Calculations on NaSb (P6<sub>3</sub>/mmc) with AM05 yield an electronic density of states near the Fermi level (within about 0.2 eV) of 0.724 states/eV per atom.
As measured, unstrained SnO2 (P42/mnm) has a volume of 11.91 Å³/atom (diffraction). Calculations on rutile SnO<sub>2</sub> (biaxially strained by +2.4% in the (110) plane) with LAK yield an atomic volume of 12.7 Å³ per atom.
Calculations on Ag<sub>3</sub>Ca<sub>3</sub>P<sub>2</sub>Sb (P-6) with PET-OMat-S (machine-learned potential) yield an atomic volume of 22.0 Å³ per atom.
Calculations on ordered In<sub>0.5</sub>Ga<sub>0.5</sub>Sb (P3m1) with PET-OMAD-S (machine-learned potential) yield a formation energy from the elements of -0.08 eV atom⁻¹.
As measured, La2Ti2O7 (monoclinic layered perovskite, P21) has a density of 5.78 g/cm³ (theoretical density from unit cell). Calculations on La2Ti2O7 (Cmc21) with GGA-PBE yield a cell parameter a of 3.903 angstrom, a length of lattice vector b of 25.84 angstrom, a c-axis length of 5.672 angstrom, a density ρ of 5.640 g/cc, a ⟨d<sub>NN</sub>⟩ of 1.981 angstrom and a shortest La nearest-neighbour distance of 2.414 angstrom.
Calculations on GaSc<sub>2</sub>Y<sub>3</sub>N<sub>6</sub> (P3m1) with GGA-PBEsol yield a calculated energy gap of 0.30 eV.
In experiments on NiSi (orthorhombic, Pnma), the density is 5.92 g/cm³ (theoretical density). Calculations on B20 NiSi (P2<sub>1</sub>3) with GGA-PBEsol yield a density ρ of 6.468 g/cc, a ⟨d<sub>NN</sub>⟩ of 2.341 angstrom, a cell parameter a of 4.467 angstrom and a ⟨d<sub>NN</sub>⟩ (Ni site, 13-fold coordination) of 2.559 angstrom.
Calculations on ordered InSe<sub>0.5</sub>S<sub>0.5</sub> (P-6m2) with GW (G0W0 from PBE) yield a calculated minimum direct band gap of 1.089 eV.
Calculations on La2CrO4 (I4/mmm) with LDA yield a net spin moment of 0.33 μB per atom.
With GGA-PBEsol, we obtain for NiPt (R-3m) an atomic volume of 13.0 Å³ per atom.
Calculations on In5Ga3Te8 (P3m1) with r2SCAN+D3(BJ) yield an atomic volume of 33.8 Å³ per atom.
Calculations on NaRbH<sub>2</sub>O<sub>2</sub> (Pm) with GGA-PBE (remark: doubtful) yield an orientationally averaged effective hole mass (harmonic average) of 1.958 m_e.
Calculations on half-Heusler BiNiY with BLYP yield a Poisson's ratio from the Hill-averaged bulk and shear moduli of 0.270, a polycrystalline longitudinal elastic wave velocity v<sub>l</sub> of 4.030 km s⁻¹, a transverse acoustic velocity v<sub>T</sub> in polycrystalline form of 2.262 km s⁻¹ and a Debye temperature from elastic constants of 261.1 K.
With MACE-MPA-0+D3(BJ) (machine-learned potential), we obtain for Mo<sub>2</sub>W<sub>2</sub>S<sub>3</sub>Se<sub>5</sub> (P3m1) (-3% (0001) biaxial strain, out-of-plane dimension fixed) a ΔE vs. the undeformed cell of 31.32 meV/atom and a mean biaxial stress (tension positive) of -9.136 GPa.
With GGA-PBE, we obtain for AlIn<sub>2</sub>P<sub>2</sub>As (P3m1) (using the Ga<sub>2</sub>AlP<sub>2</sub>As cell parameters) a ⟨d<sub>NN</sub>⟩ of 2.390 angstrom and a ⟨d<sub>NN</sub>⟩ (In site, 4-fold coordination) of 2.459 angstrom.
With GW (G0W0 from PBEsol), we obtain for InAlPSb (Pmm2) a calculated minimum direct band gap of 0.592 eV.
With PET-OMat-S (machine-learned potential), we obtain for GaBNP (P3m1) (using the InBNP cell parameters) a C<sub>44</sub> of 23.37 GPa, a Poisson's ratio from the Hill-averaged bulk and shear moduli of 0.115, a polycrystalline longitudinal elastic wave velocity v<sub>l</sub> of 5.523 km s⁻¹, a transverse acoustic velocity v<sub>T</sub> in polycrystalline form of 3.642 km s⁻¹ and a Debye temperature from elastic constants of 491.1 K.
Calculations on NbTi<sub>2</sub>Sr<sub>3</sub>O<sub>9</sub> (P4/mmm) with GGA-PBE yield an electronic density of states near the Fermi level (within about 0.4 eV) of 0.183 states/eV per atom.
Calculations on a nanosheet of SnVSe<sub>4</sub> (in-plane uniaxial ε = +2%, ⊥ shortest lattice translation, other dimensions kept constant) with GGA-PBEsol yield an electronic density of states near the Fermi level (within about 0.2 eV) of 0.462 states/eV per atom, a ΔE vs. the undeformed cell of 2.884 meV/atom and a 2D uniaxial stress σ (positive in tension) of 1.296 N/m.
With LDA, we obtain for ZrMoS4 (P-6m2) (+1.5% uniaxial strain along [11-20]) (remark: doubtful) an electronic density of states near the Fermi level (within about 0.2 eV) of 0.187 states/eV per atom.
Calculations on B<sub>2</sub>NSb (R3m) with rSCAN yield an electronic density of states near the Fermi level (within about 0.2 eV) of 0.181 states/eV per atom and an average Fermi velocity of 4.253 10⁵ m/s.
With LDA, we obtain for Sn<sub>2</sub>CuAuPt<sub>4</sub> (Amm2) an electronic density of states near the Fermi level (within about 0.2 eV) of 0.356 states/eV per atom.
With HSE, we obtain for Ga<sub>2</sub>FeSe<sub>4</sub> (I-42m) a maximum site-projected spin moment of 3.505 μB.
Calculations on GaCd (Pnma) with r2SCAN+rVV10 yield an electronic density of states near the Fermi level (within about 0.2 eV) of 0.335 states/eV per atom.